Computed values

Crystal & Symmetry & Case & Theory & Remark & Calculated bandgap [eV] & experiment \\
\hline
Cd3HgSSe3 & R3m & - & HSE06@PBE & - & 1.1 & - \\
Al₄P₂AsSb & Cm & - & DFT (PBE) & - & 0.8 & - \\
In₆Ga₆TeS₂Se₉ & P31m & - & PBE+D3(BJ) & - & 0.5 & - \\
delafossite copper indium oxide & - & (101̄0) surface plane, 3.8 Å thick & SCAN & - & 0.0 & - \\
orthorhombic magnesium silicon nitride & - & - & HSE06@PBE & - & 5.6 & band gap 5.6 eV (X-ray emission and absorption) \\
PbSnS2 & Amm2 & (010) surface, 6.2 Å film & HSE06@PBE & - & 1.3 & bulk PbSnS2 (Pnma): optical gap 1.05 eV \\
beta-strontium disilicide & I4₁/amd & (110) surface plane, 4.7 Å thick & PBEsol+D3 & - & 0.0 & bulk SrSi2 (P4132): band gap 0.04 eV (infrared optical conductivity) \\
Al3InP2As2 & Fmm2 & - & GW (G0W0@PBE) & - & 1.8 & - \\
Li2Ga2TaVS8 & C2/m & - & DFT (PBEsol) & - & 0.0 & - \\
hafnium molybdenum nitride (HfMoN₂) & P6̄m2 & (112̄0) surface plane, 4.5 Å thick & r2SCAN meta-GGA & doubtful: so small a gap may close between the k-points & 0.1 & - \\
zinc-blende tin monocarbide & F4̄3m & - & DFT (PBEsol) & - & 0.8 & - \\
SnGeSi & C2/m & (100) surface, 6.2 Å film, hydrogen-capped & HSEsol & - & 1.7 & - \\
α-cristobalite SiO2 & P43212 & (001) surface, 5.3 Å film & HSE06@PBE & - & 5.2 & bulk SiO2 (phase not stated): band gap 9.0 eV (indirect) \\
SnSiO₄ & Cmmm & - & HSE06@PBE & - & 4.0 & - \\
stage-1 LiC₆ & - & - & MS2 & - & 0.0 & band gap 0 eV (a metal, no gap) \\
AlTaO4 & C2/m & (001) surface, 18.6 Å film & PBE0@PBE & - & 6.5 & - \\
SnGeSeTe & Pmc21 & sheet, 3 layers & DFT-LDA & - & 0.6 & - \\
Sn3Si & R3m & (11-20) surface, 9.0 Å film, hydrogen-capped & DFT (PBE) & - & 0.8 & - \\
SrPbS₂O₆ & Pm & - & LAK & - & 4.2 & - \\
InGa2Se2S & Cm & sheet, 1 layer & r2SCAN+rVV10 & - & 2.3 & - \\
C49 TiSi2 & Cmcm & - & DFT (PBE) & - & 0.0 & band gap 0 eV (C49, metallic, no gap) \\
Al₂O₃ (aluminum(III) oxide) & Pbcn & (100) surface plane, 3.5 Å thick & HSE06 hybrid DFT & - & 4.6 & bulk Al2O3 (phase not stated): band gap 8.8 eV (approximate) \\
ZnSnO₃ (zinc tin trioxide) & C2/m & (001) surface plane, 12.0 Å thick & optB86b-vdW+U & - & 1.6 & bulk ZnSnO3 (R-3): band gap 3.7 eV (powder, optical absorption) \\
La₃Y₃TaNbO₁₄ & P1 & - & DFT-LDA & - & 3.2 & - \\